WNb (space group #221)
functional: DFT-r2SCAN
remark: without LO-TO splitting
ω_max(Γ): 233 1/cm

Ti3Ni2 (space group #164)
functional: SevenNet-l3i5 (machine-learned potential)
remark: without LO-TO splitting
ω_max(Γ): 233 1/cm

rock-salt zirconium carbide (space group #225), (001) biaxial strain, ε = +3%
functional: DFT (LDA)
remark: without LO-TO splitting
ω_max(Γ): 493 1/cm
measured: unstrained ZrC (Fm-3m): zone-centre TO phonon 13 THz (zone-centre optical mode, TO and LO not distinguished)

hexagonal cadmium telluride, at a pressure of 3 GPa
functional: DFT-PBEsol
remark: without LO-TO splitting
ω_max(Γ): 162 1/cm
measured: CdTe (F-43m) at ambient pressure: highest zone-centre phonon 141 cm⁻¹ (Raman scattering)

MoW2 (space group #139)
functional: PET-OMAD-S (machine-learned potential)
remark: without LO-TO splitting
ω_max(Γ): 248 1/cm

ceria (CeO2) (space group #225), -1% uniaxial strain parallel to [111]
functional: DFT-PBEsol
remark: without LO-TO splitting
ω_max(Γ): 437 1/cm
measured: unstrained CeO2 (cubic fluorite, Fm-3m): highest zone-centre phonon 464 cm⁻¹ (ceramic, 300 K, Raman scattering)

RuCuTi2 (space group #123)
functional: PET-OMAD-S (machine-learned potential)
remark: without LO-TO splitting
ω_max(Γ): 315 1/cm

3R-copper indium oxide, at a pressure of 1.5 GPa
functional: DFT-PBEsol
remark: without LO-TO splitting
ω_max(Γ): 670 1/cm
measured: CuInO2 (3-layer polytype, R-3m) at ambient pressure: highest zone-centre phonon 678 cm⁻¹ (powder, Raman)

AlTiCN (space group #160)
functional: MACE-MPA-0 (machine-learned potential)
remark: without LO-TO splitting
ω_max(Γ): 677 1/cm

LiGa2Ge (space group #225)
functional: DFT-PBEsol
remark: without LO-TO splitting
ω_max(Γ): 246 1/cm

V2TlS2 (space group #139)
functional: DFT-PBE
remark: without LO-TO splitting
ω_max(Γ): 418 1/cm

AgAl5 (space group #10)
functional: MACE-MPA-0 (machine-learned potential)
remark: without LO-TO splitting
ω_max(Γ): 257 1/cm